r2SCAN+SOC run on (0001)-oriented Pd3Cu surface [P6_3/mmc, hexagonal], 6.7 Å film finished: E_surf = 1.49 J m⁻²
r2SCAN run on BaCu2GaS4 [I-42m, tetragonal] finished: calculated band-gap energy = 0.00 eV
r2SCAN+D3(BJ) run on BaMgAsH [P3m1, trigonal] (remark: doubtful) finished: electron band mass = 0.30 mₑ
BEEF-vdW run on LuSBr [Pmmn, orthorhombic], As at the S position, 1 in 8 finished: net μ_spin per cell = 0.997 μB, largest atomic spin magnetic moment = 0.314 μB
MS0 run on Na2YTlBr6 [R3, rhombohedral], neutral Br vacancy (site 1 of 2), 40-atom cell finished: net μ_spin per cell = 1 μB, largest atomic spin magnetic moment = 0.145 μB
PET-OMat-S (machine-learned potential) run on CdPbAsP [Cc] finished: lowest Γ-point phonon frequency excluding acoustic modes (imaginary reported as negative) = 41.13 cm⁻¹
rVV10 run on tin(IV) sulfide [R-3m, rhombohedral], two-dimensional crystal, 2 layers finished: electron band mass = 0.39 mₑ
MS-B86bl run on (100)-oriented LaCo2Ga5 surface [Immm, orthorhombic], 9.9 Å film (remark: doubtful: it includes the strain energy of another functional's geometry) finished: E_surf = 1.36 J m⁻²
PBEsol run on SrMgAgAuZn [C2, monoclinic] finished: density of electronic states g(E) within roughly 0.4 eV on either side of the Fermi level = 0.472 states/eV per atom, enthalpy of mixing ΔH_mix from the Imm2 end members SrMgAg2Zn and SrMgAu2Zn = -24.82 meV atom⁻¹
r2SCAN run on HfZr3Zn2In5 [Pm, monoclinic] finished: average distance from Zr to its 12 nearest neighbors = 3.091 Å, average distance from Hf to its 12 nearest neighbors = 3.047 Å
HSE06 run on (110)-oriented FeB-type zirconium monogermanide surface, 3.4 Å film finished: density of electronic states g(E) within roughly 0.2 eV on either side of the Fermi level = 0.544 states/eV per atom
r2SCAN+D3(BJ)-ATM+SOC run on Ga7P3As3Sb [R3m, rhombohedral], Al at the Ga position (site 5 of 7), 1 in 21 (remark: doubtful: it includes the strain energy of another functional's geometry) finished: energy of substitution = -0.39 eV
HSE06 run on CaIrO3-type magnesium metagermanate, Y at the Mg position, 1 in 6 finished: calculated widest DOS gap near the Fermi level E_F = 3.902 eV, calculated occupied-unoccupied gap = 0.000 eV; vs experimental value: undoped MgGeO3 (Pbca): optical gap = 5.68 eV (polycrystal, 295 K, diffuse reflectance)
optB88-vdW run on BaAg2InSe4 [I-42m], neutral Se vacancy, 32-atom cell finished: density of electronic states g(E) within roughly 0.4 eV on either side of the Fermi level = 0.222 states/eV per atom
PBEsol run on TaRhNiCu [I-4m2, tetragonal] finished: density of electronic states g(E) within roughly 0.2 eV on either side of the Fermi level = 0.452 states/eV per atom, avg. Fermi velocity v_F = 4.685 10⁵ m/s, arithmetic mean of the Voigt and Reuss shear moduli = 90.68 GPa, VRH-averaged elastic modulus E = 241.9 GPa, C11 = 299.4 GPa, C12 = 207.0 GPa
r2SCAN+D3(BJ) run on Sn4S5SeTe2 [Pm, monoclinic], P at the S position (site 3 of 5), 1 in 10 finished: density of electronic states g(E) within roughly 0.4 eV on either side of the Fermi level = 0.188 states/eV per atom
HSE06 run on Pt5In3 [Pbam, orthorhombic] finished: ΔE_f = -0.61 eV atom⁻¹
PBEsol run on (100)-oriented LaCuGa3 surface [I4mm, tetragonal], 6.4 Å film finished: E_vac − E_F = 3.91 eV
r2SCAN run on Mg3ZrIr4 [P4/mmm, tetragonal], neutral Mg on the Ir site, 32-atom cell finished: density of electronic states g(E) within roughly 0.4 eV on either side of the Fermi level = 0.299 states/eV per atom
HISS run on Sc4InAlN6 [P3m1, trigonal] finished: calculated widest DOS gap near the Fermi level E_F = 2.241 eV, calculated occupied-unoccupied gap = 2.241 eV
HISS run on MgCu2Zn6 [C2/m, monoclinic] finished: calculated band-gap energy = 0.00 eV
MS1 run on CaS2O6, Sc at the Ca position in a sheet, 1 in 4 finished: net μ_spin per cell = 1 μB, largest atomic spin magnetic moment = 0.808 μB
v2-sregTM run on (010)-oriented SrAgAl2Si surface [Imm2, orthorhombic], 4.4 Å film finished: calculated band-gap energy = 0.00 eV
r2SCAN run on (001)-oriented PdHg surface [P2_13, cubic], 7.8 Å film finished: E_vac − E_F = 4.53 eV
HSE06 run on PtCuAl [P-3m1, trigonal], neutral Al vacancy, 36-atom cell, from the pure elements (remark: doubtful: it includes the strain energy of another functional's geometry) finished: defect formation energy = 2.59 eV
r2SCAN50 run on Ga8P5As3 [P1] finished: calculated widest DOS gap near the Fermi level E_F = 4.028 eV, calculated occupied-unoccupied gap = 4.028 eV
r2SCAN run on Ca6SeTe4S [C2/m, monoclinic] finished: ΔE_f = -2.04 eV atom⁻¹
r2SCAN run on InGeTe3 [P-31m, trigonal], two-dimensional crystal, 1 layer finished: electron band mass = 0.42 mₑ
BEEF-vdW run on (110)-oriented SrPt2In2 surface [C2/m, monoclinic], 12.1 Å film finished: density of electronic states g(E) within roughly 0.2 eV on either side of the Fermi level = 0.493 states/eV per atom
MACE-MPA-0 (machine-learned potential) run on Mn3NiSn8 [P422] (remark: not the ground state) finished: arithmetic mean of the Voigt and Reuss shear moduli = 34.05 GPa, VRH-averaged elastic modulus E = 84.98 GPa, Γ-point frequency of the computational cell's topmost phonon branch = 171.9 cm⁻¹, Hill-averaged Poisson ratio = 0.248, isotropic aggregate V_P = 3.550 km/s, polycrystalline transverse sound velocity = 2.056 km/s
PBEsol run on In2Ag12AlGa [I4/mmm, tetragonal] (remark: doubtful: two programs disagree under PBEsol) finished: k at 589 nm = 4.178, real part of the complex refractive index at 193 nm = 0.984
LDA+U run on RbAmO2F2 [R-3m], (11-20) surface, 8.5 Å film finished: magnetic moment = 0.67 μ_B/atom